Calculated properties

scheelite-type NaO4I (I41/a), +3% biaxial strain in the (001) plane; PBE; volume 15.5 Å³ per atom [experiment: unstrained NaO4I (I41/a): volume = 14.18 Å³/atom (diffraction)]
orthorhombic ordered Cd0.25Zn0.5Hg0.25Se0.5Te0.5 (Cmm2, no. 35), +2.25% [010]/[100] shear strain; Stillinger-Weber (force field); energy relative to the unstrained cell 0.857 meV/atom; shear stress 0.436 GPa
trigonal W2MoS6 (P3m1, no. 156), (0001)-plane biaxial strain: +3%; GFN1-xTB (tight binding) (remark: doubtful: it relaxed to a cell whose proportions differ from the given one's by over 8%); volume 17.9 Å³ per atom
beta-GaS (P63/mmc), -1.6% biaxial strain in the (0001) plane; PBE+D2; theoretical band gap 1.65 eV [experiment: unstrained GaS (P63/mmc): band gap = 2.5 eV]
PtSe2, sheet, +1% uniaxial strain in its plane, at right angles to a shortest lattice vector; GFN1-xTB (tight binding); energy relative to the unstrained cell 0.577 meV/atom; uniaxial stress, positive in tension 0.463 N/m
monoclinic ordered RuPdGe0.5Si1.5 (Pm, no. 6); PBE; volume 14.7 Å³ per atom
sulvanite-type Cu3TaSe4, ε = +2.4% along [111], all other strain components zero; r2SCAN (remark: without LO-TO splitting); top optical phonon 279 cm⁻¹
SiC2 (P-3m1), -1% biaxial strain in the (0001) plane; PBEsol0; theoretical band gap 1.31 eV
tetragonal Sr2ZrPbO6 (P4/mmm, no. 123); MACE-MPA-0 (machine-learned potential); energy of formation -2.56 eV per atom
InBP2 (P3m1); PBEsol (remark: without LO-TO splitting); top optical phonon 699 cm⁻¹
LiNbO3-type MgSiO3; PBE+D3(BJ); energy of formation -2.65 eV per atom [experiment: MgSiO3 (enstatite, Pbca): formation enthalpy = -1545.6 kJ/mol (298 K, assessed for consistency with phase equilibria)]
cubic BaZrO3 (Pm-3m, no. 221), under uniaxial strain of +2% in the [111] direction; RPBE; theoretical band gap 3.01 eV [experiment: unstrained BaZrO3 (cubic perovskite, Pm-3m): band gap = 5.3 eV]
monoclinic ordered Ta0.75Nb0.25As0.75P0.25 (C2, no. 5), (001)-plane biaxial strain: +0.8%; PBE; volume 17.4 Å³ per atom
orthorhombic LaCo5 (Cccm, no. 66); LDA (remark: doubtful); density of states within about 0.4 eV of the Fermi level 1.532 states/eV per atom; spin polarisation near the Fermi level -46.97 %
InSe, two-dimensional crystal; HSE06; theoretical smallest direct gap 2.639 eV
hexagonal HfSiC2 (P63mc, no. 186); PET-MAD-S 1.6 (machine-learned potential); volume 13.1 Å³ per atom
orthorhombic CsCu2Br3 (Cmcm, no. 63), ε = +1% along [010], all other strain components zero; PBE+D3(BJ); hole mass (harmonic mean over directions) 1.988 m_e
trigonal ordered In0.75Ga0.25Te0.5Se0.5 (P3m1, no. 156), under uniaxial strain of -2% in the [1-100] direction; r2SCAN+D3(BJ); mean transverse strain 0.521 %
cubic KTaO3 (Pm-3m, no. 221), (001)-plane biaxial strain: +1.6%; MACE-MPA-0 (machine-learned potential); volume 13.4 Å³ per atom [experiment: unstrained KTaO3 (Pm-3m): volume = 12.69 Å³/atom (298 K, diffraction)]
Mg3SeTe2 (Imm2), +2.25% biaxial strain in the (010) plane; LDA; volume 30.4 Å³ per atom
cubic CuSe (F-43m, no. 216), fixed CuS cell; r2SCAN; density of states within about 0.2 eV of the Fermi level 0.634 states/eV per atom; mean Fermi velocity 6.458 10⁵ m/s; elastic constant C11 147.7 GPa; elastic constant C12 156.4 GPa; elastic constant C44 1.88 GPa
trigonal GeSi4C (P3m1, no. 156), (0001)-plane biaxial strain: +2%; r2SCAN; density of states within about 0.2 eV of the Fermi level 0.081 states/eV per atom
NiMo (P2/m); PBE; volume 13.3 Å³ per atom
Ruddlesden-Popper Sr2SnO4 (I4/mmm, no. 139), (110)-plane biaxial strain: -0.8%; r2SCAN; lattice constant a 4.059 Å; lattice constant c 12.55 Å; density 5.746 g/cm³; mean distance to the nearest neighbour 2.140 Å; shortest distance from Sn to its first shell of neighbours 2.030 Å; longest distance from Sn to its first shell of neighbours 2.056 Å [experiment: unstrained Sr2SnO4 (K2NiF4 type, I4/mmm): a = 4.052, c = 12.58 Å]